Comparing methods with experiment: lattice constant a

B2 ZnMn. Calculations give 3.056 Å with r²SCAN and 3.022 Å with PBE. Measurements give 3.07 Å (diffraction).

CsZn4P3 (P4/mmm). Calculations give 4.059 Å with r²SCAN. In the lab it is 4.085 Å (200 K, diffraction).

NaCl-type NpBi. Calculations give 6.266 Å with PBEsol. In the lab it is 6.37 Å (cell in MAGNDATA entry 3.7) and 6.373 Å (NaCl type (B1)).

filled skutterudite PrFe4As12. Calculations give 8.212 Å with PBEsol and 8.359 Å with PBE. Measurements give 8.31 Å (filled skutterudite, LaFe4P12 type, single crystal, single-crystal x-ray diffraction) and 8.312 Å (X-ray diffraction).

skutterudite IrP3 (Im-3). Calculations give 8.043 Å with r²SCAN. Experiment gives 8.015 Å (skutterudite, 298 K).

PbSb4Te7 (P-3m1). Calculations give 4.436 Å with rVV10 and 4.32 Å with PBE+D3(BJ). Experiment gives 4.306 Å (trigonal).

SrPdGe3 (I4mm). Calculations give 4.463 Å with PBEsol and 4.497 Å with r²SCAN. Experiment gives 4.468 Å (BaNiSn3 type, powder, X-ray Rietveld refinement).

Ce2SeF4 (R-3m). Calculations give 4.092 Å with PBEsol. Experiment gives 4.144 Å (X-ray diffraction).